First-principles data

ZnInGaTe₄ (#82) by PET-OMAD-S (machine-learned potential) => G_VRH 18.42 GPa, VRH Young's modulus 46.11 GPa, C11 46.70 GPa, C12 24.04 GPa, C13 22.77 GPa, C33 46.07 GPa
Ba2Zn4Al2SiGe (Amm2) by GGA-PBEsol => DOS within ~0.4 eV of E_F 0.334 states/eV per atom, G_VRH 38.92 GPa, VRH Young's modulus 95.90 GPa, highest zone-center phonon frequency of the computed cell 335.3 cm-1, mixing energy relative to BaZn₂AlGe and BaZn₂AlSi in the I4mm structure -1.191 meV/atom, Poisson's ratio (Voigt–Reuss–Hill average) 0.232
alpha-GeTe (R3m), at 1 GPa by TPSS => volume 26.0 Å³ per atom; vs expt.: GeTe (Fm-3m) at ambient pressure: volume = 27.27 Å³/atom (diffraction)
Cs₂RbKF₄ (#10), at the lattice parameters of Cs₂RbTlF₄ by HSE06 hybrid DFT => calculated energy band gap 7.25 eV
Ca2Co2BSi (Immm), -2% biaxial strain in the (100) plane by r2SCAN meta-GGA (remark: doubtful) => energy relative to the unstrained structure 6.801 meV/atom
CdGe₂O₅ (#15) by HSE06 hybrid DFT => Cd-site bond length averaged over the 7 nearest neighbours 2.401 angstrom
SrIrGe₂ (#166) by DFT-LDA (remark: doubtful: it includes the strain energy of another functional's geometry) => formation enthalpy -0.57 eV/atom
Lu₂MnNi₃Ge₄ (#21) by SevenNet-0 (machine-learned potential) => G_VRH 30.45 GPa, VRH Young's modulus 84.07 GPa, highest zone-center phonon frequency of the computed cell 275.4 cm-1, mixing energy relative to LuMn₂Ge₂ and LuNi₂Ge₂ in the I4/mmm structure 2.907 meV/atom, Poisson's ratio (Voigt–Reuss–Hill average) 0.380, polycrystalline longitudinal sound velocity 4.164 km s⁻¹
WC-type NbN (P-6m2), -3% uniaxial strain along [11-20] by vdW-DF3-opt2 => DOS within ~0.2 eV of E_F 0.102 states/eV per atom, energy relative to the unstrained structure 16.88 meV/atom, uniaxial normal stress (compression negative) -16.98 GPa
K2HfH6 (P-62m) by HLE16 => average ε_∞ 3.352, static refractive index n(0) averaged over directions 1.831, double refraction (n_e − n_o) 0.246
NiPt₅Fe₂ (#139), biaxial ε_∥ = -2.4%, (001) plane by GGA-PBEsol (remark: without LO-TO splitting) => highest-frequency Γ mode without LO–TO splitting 244 cm-1
Hf₄AlB₂Te (#187), at the lattice parameters of Hf₄AlC₂Te by TM => calculated energy band gap 0.00 eV
RhAsSe (#198) by PET-MAD-S 1.6 (machine-learned potential) => volume 17.7 Å³ per atom
Ta₂O₅ (#12), biaxial ε_∥ = +1%, (100) plane by SevenNet-0 (machine-learned potential) (remark: doubtful: it relaxed to a cell whose proportions differ from the given one's by over 8%) => energy relative to the unstrained structure 1.358 meV/atom, average in-plane normal stress (+ tensile, − compressive) 1.138 GPa
In₃B₂As₅ (#119) by PET-MAD-S 1.6 (machine-learned potential) => C44 45.30 GPa, Poisson's ratio (Voigt–Reuss–Hill average) 0.276, empirical Vickers hardness estimate 6.093 GPa, polycrystalline longitudinal sound velocity 4.803 km s⁻¹, transverse sound velocity v_t of the polycrystalline aggregate 2.671 km s⁻¹, Debye temperature from elastic wave velocities 317.3 K
Ca2Al2Se5 (P-3m1), +1% biaxial strain in the (0001) plane by MACE-MPA-0+D3(BJ) (machine-learned potential) => volume 26.1 Å³ per atom
AgCuZnSiS4 (I-4) by PET-OMAD-S (machine-learned potential) => bulk elastic modulus 80 GPa
NbVRh₂Pt₂Zn₂ (#21) by SOGGA => net magnetic moment μ 0.06 μB/atom
CdHg₂ZnTeS₃ (#38), [010], [001] shear strain component = +4.5% by Stillinger-Weber (force field) => energy relative to the unstrained structure 5.343 meV/atom, shearing stress 1.483 GPa
Cu₂HgZrSe₂Te₂ (#42), biaxial ε_∥ = +2%, (100) plane by DFT-LDA => volume 26.2 Å³ per atom
Re₄S₅Se₃ (#156) by r2SCAN+D3(BJ) => formation enthalpy -0.31 eV/atom
HfZrSe₂Te₂ (#164) by DFT-LDA => formation enthalpy -1.08 eV/atom
Y₂Sc₃AgSe₈ (#160) by r2SCAN meta-GGA => calculated smallest direct gap 1.708 eV
CrCu₃ (#221) by r2SCAN meta-GGA => DOS within ~0.4 eV of E_F 0.375 states/eV per atom, highest zone-center phonon frequency of the computed cell 264.9 cm-1, max. atomic spin moment m_s 3.630 μ_B
In5GaSe6 (Cm) by rVV10 => volume 29.5 Å³ per atom
Ba₂RhPd (#160), +1.5% axial strain in the [1-100] direction by HISS+SOC => calculated energy band gap 0.00 eV
PtZnSi₄N₄ (#132) by HSE06 hybrid DFT => calculated smallest direct gap 2.540 eV
BaCa (#65) by r2SCAN meta-GGA => lowest ω_opt(Γ) (< 0 if imaginary) 59.86 cm-1, EPC constant λ 0.416, electron mean free path (EMFP) at 300 K 6.610 nm
ScPd₂ZnGa₂ (#164) by PBEsol+DMFT => maximum long-time d-shell magnetic moment in the paramagnetic phase 0.013 μ_B, instantaneous d-shell moment (maximum over sites) 0.719 μ_B, quasiparticle mass enhancement factor m*/m_b 1.008
ZnCN₂ (#122), uniaxial strain ∥ [110]: -1.5%, transverse dimensions constant by r2SCAN meta-GGA => calculated smallest direct gap 4.292 eV
In2Al2N3As (Cmm2), at 1.5 GPa by HSE06 hybrid DFT => volume 15.2 Å³ per atom
LaCoIrGe₂ (#119) by PET-OMat-S (machine-learned potential) => lowest ω_opt(Γ) (< 0 if imaginary) 105.3 cm-1